Calculated properties

According to DFT (r2SCAN), K₂Mg₅AlPb₂ (space group I4/mmm, No. 139) has a net moment of 0.00 μB/atom.
According to DFT (r2SCAN), PaIrIn (space group P-62m, No. 189) has a density of 14.04 g/cm³, a cohesive energy of 6.02 eV/atom and a states at Fermi level of 0.338 per eV per atom.
At the DFT (r2SCAN) level, AcCuS₂ (space group Cmc2₁, No. 36) shows a density of 6.64 g/cm³, an energy above competing phases of 14 meV/atom and a cohesive energy of 5.03 eV/atom.
At the PET-OMAD, Reuss's bound at 300 K (on a structure that the potential relaxed and DFT didn't) level, NbSbO4F2 (space group I212121) shows a Reuss bulk modulus at 300 K by a learned potential of 79 GPa.
According to DFT (r2SCAN), LaScPt2 (space group Cmcm) has a volume of 21.4 Å³/atom.
According to r2SCAN+U, MnBO3 (space group C2/c) has a spin polarisation of a current along its best direction of 0.0 %, a largest altermagnetic splitting of 0.00 eV, a mean altermagnetic splitting of 0.000 eV and a lead of the best altermagnetic order over the best other of -20.5 meV per magnetic atom.
According to hybrid DFT (HSE06), CsLi₂AsS₄ (space group I-42m, No. 121) has a theoretical least direct gap of 3.13 eV.
According to DFT (r2SCAN), Sr₂Ac₂Fe₄O₁₁ (space group P4/mmm, No. 123) has an energy of formation of -2.55 eV/atom.
At the r2SCAN+U level, Cs₄Mn₃V₄O₁₅ (space group R3, No. 146) (remark: the magnetic order is undecided) shows a net moment of 0.19 μB/atom.
At the DFT (r2SCAN) level, Li₂Co₄O₅ (space group I-4m2, No. 119) shows an energy of formation of -1.32 eV/atom.
According to r2SCAN+rVV10, RbBaSb (space group F-43m) has a net moment of 0.00 μB/atom.
According to hybrid DFT (HSE06), PrHCl₂ (space group P6₃/mmc, No. 194) (remark: 4f levels left out) has a theoretical band gap of 5.35 eV.
According to DFT (r2SCAN), Ag₅Zn₂Fe₃O₁₀ (space group C2, No. 5) has a volume of 12.2 Å³/atom.
According to hybrid DFT (HSE06), Ca₉Si₃Sb₂ (space group Pnma, No. 62) has a theoretical least direct gap of 0.85 eV.
At the r2SCAN+rVV10 level, HgZnTeCl2 (space group P21/m) (no spin) shows a volume of 28.5 Å³/atom.
According to r2SCAN+D4, C2N2SeS2 (space group Pnma) has a volume of 19.4 Å³/atom. Measurements on it find a volume of 20.37 Å³/atom (diffraction).